Computed values

| crystal | symmetry | case | functional | remark | result | measured |
|---|---|---|---|---|---|---|
| La2MnMoO6 | P21/c | - | DFT (r2SCAN) | - | largest atomic moment 4.05 μB; magnetisation 0.27 T; lead of parallel spins over the best other order -46 meV per magnetic atom | - |
| C5H10N2Cl2 | Pbcn | - | r2SCAN+D4 | - | formation energy -0.19 eV/atom | - |
| Nd2MgMo2O10 | P21/c | - | r2SCAN+rVV10 | 4f moments left out | net magnetic moment 0.00 μB/atom | - |
| K2AgPdBr6 | P21/c | - | r2SCAN+rVV10 | - | formation energy -1.05 eV/atom | - |
| IrAl3 | Pm-3n | - | DFT (PBE) | - | density 7.71 g/cm³; energy above competing phases 52 meV/atom; cohesive energy 5.01 eV/atom; states at Fermi level 0.18 per eV per atom | - |
| HfMo4Ge3 | Ima2 | - | DFT (PBE) | - | shear modulus 94 GPa; Young's modulus 242 GPa | - |
| CsGa27Ge25Te26 | R3 | - | r2SCAN+rVV10 | - | density 4.82 g/cm³; energy above competing phases 49 meV/atom; cohesive energy 3.41 eV/atom | - |
| NiRhZnAl | R3m | - | DFT (r2SCAN) | - | volume 12.5 Å³/atom | - |
| defect chalcopyrite zinc aluminum selenide | - | - | DFT (PBE) | - | density 4.15 g/cm³; energy above competing phases -15 meV/atom; cohesive energy 3.47 eV/atom | density = 4.37 g/cm³ (chalcopyrite type) |
| Li2TcO3 | C2/m | - | DFT (r2SCAN) | - | formation energy -2.00 eV/atom | - |
| Cs2Mn3S4 | Ibam | - | PBEsol+DMFT at 600 K, paramagnetic | - | largest instantaneous local moment along one axis by DMFT 4.76 μB; paramagnet's largest lasting local moment along one axis by DMFT 4.7 μB; gap of the paramagnet by DMFT 3.0 eV | - |
| VMoO3 | R3c | - | r2SCAN+U | - | formation energy -2.20 eV/atom | - |
| Cu2AuTaTe4 | P-42m | - | r2SCAN+D3 | - | density 7.83 g/cm³; energy above competing phases -7 meV/atom | - |
| Hf7Ti2P | Cmcm | non-spin-polarized | DFT (r2SCAN) | - | volume 20.2 Å³/atom | - |
| ordered Ta0.5Nb0.5NiB | Pmn21 | - | DFT (PBE) | - | formation energy -0.61 eV/atom | - |
| Pd2Sn | Pnma | - | the RPA on formation and cohesion (on PBEsol's orbitals) | - | cohesive energy by the RPA 4.00 eV per atom | - |
| SrSn2Sb2 | R-3m | - | DFT (r2SCAN) | - | energy above competing phases 1 meV/atom; states at Fermi level 0.024 per eV per atom | - |
| CrNiAs | Pnma | - | DFT (PBE) | - | density 7.67 g/cm³; cohesive energy 4.16 eV/atom; states at Fermi level 0.23 per eV per atom | - |
| HfTi2N3Cl3 | P2/c | - | r2SCAN+rVV10 | - | formation energy -1.97 eV/atom | - |
| PrPaO4 | I41/amd | - | DFT (r2SCAN) | - | volume 13.8 Å³/atom | - |
| rhombohedral titanous fluoride | - | double counting: following, kelvin: 600 | PBEsol+DMFT at 600 K, paramagnetic | - | paramagnet's gap by DMFT 2.6 eV; paramagnet's largest lasting local moment along one axis by DMFT 1.0 μB; largest instantaneous local moment along one axis by DMFT 1.20 μB | - |
| LiTiTe2 | R3m | - | r2SCAN+rVV10 | - | volume 23.3 Å³/atom | - |
| Li5Fe3O8 | C2 | - | r2SCAN+U | - | largest atomic moment 3.95 μB; magnetisation 0.25 T; lead of parallel spins over the best other order -22 meV per magnetic atom | - |
| Li3Mg2Hf2B2 | P-6m2 | - | DFT (r2SCAN) | - | shear modulus 29 GPa; Young's modulus 71 GPa | - |
| SrEuPI | C2/m | - | DFT (r2SCAN) | - | net magnetic moment 1.75 μB/atom | - |
| LaAc3Fe4O12 | R-3c | - | r2SCAN linear response, Monte Carlo | - | Néel temperature by linear response 698 K | - |
| KTcO(PO4) | C2/c | - | PBE0 | - | band gap by PBE0 3.17 eV | - |
| BaPtGe | P213 | - | DFT (r2SCAN) | - | volume 26.1 Å³/atom | volume = 25.59 Å³/atom (diffraction) |
| LiMn2AsO6 | R3 | - | r2SCAN+U | - | density 4.81 g/cm³; energy above competing phases 24 meV/atom | - |
| BaFe2TeSe2 | Pm | - | DFT (r2SCAN) | - | density 5.44 g/cm³; energy above competing phases -7 meV/atom | - |
| Ba3In2P4 | Pnnm | start: r²SCAN | GW (G0W0 from r2SCAN) | - | theoretical band gap 1.23 eV | - |
| ordered K0.5Li0.5BeF3 | C2/c | - | DFT (r2SCAN) | - | net magnetic moment 0.00 μB/atom | - |